First-principles data

Compound & Space group & Case & experimental value & Theory & Atomic volume [Å³/atom] \\
\hline
BiSc3O6 & R-3 & - & - & DFT-PBEsol & 13.6 \\
SrMoPO2 & No. 123 & P = 4 GPa & - & DFT-PBEsol & 14.9 \\
Na2IrF6 & No. 162 & P = 7.5 GPa & - & HISS & 11.9 \\
C6H6O7 & No. 19 & P = 0.5 GPa & C6H6O7 (P212121) at ambient pressure: volume 9.64 Å³/atom (292 K, diffraction) & r2SCAN+D3(BJ) & 9.0 \\
Cu2ZnGeSTe3 & No. 8 & - & - & PET-MAD-S 1.6 (machine-learned potential) & 24.8 \\
Li3NbS2Se2 & No. 35 & under biaxial strain of -0.8% in the (100) plane & - & DFT-HSE06 & 29.2 \\
Na2CdGeO4 & I-4 & - & - & DFT-HSE06 & 14.7 \\
Fe2P2O7 & No. 12 & - & Fe2P2O7 (P21/c): volume 11.11 Å³/atom (298 K, diffraction) & DFT-r2SCAN & 10.9 \\
HfZr3N4 & C2/m & +1.5% uniaxial strain along [100] & - & vdW-DF2 & 12.8 \\
In2SnI6 & R3 & - & - & r2SCAN+D3(BJ) & 43.6 \\
θ-MnN & I4/mmm & - & - & DFT-PBEsol & 8.5 \\
BGa3Al3Sb7 & No. 160 & - & - & DFT-r2SCAN & 27.7 \\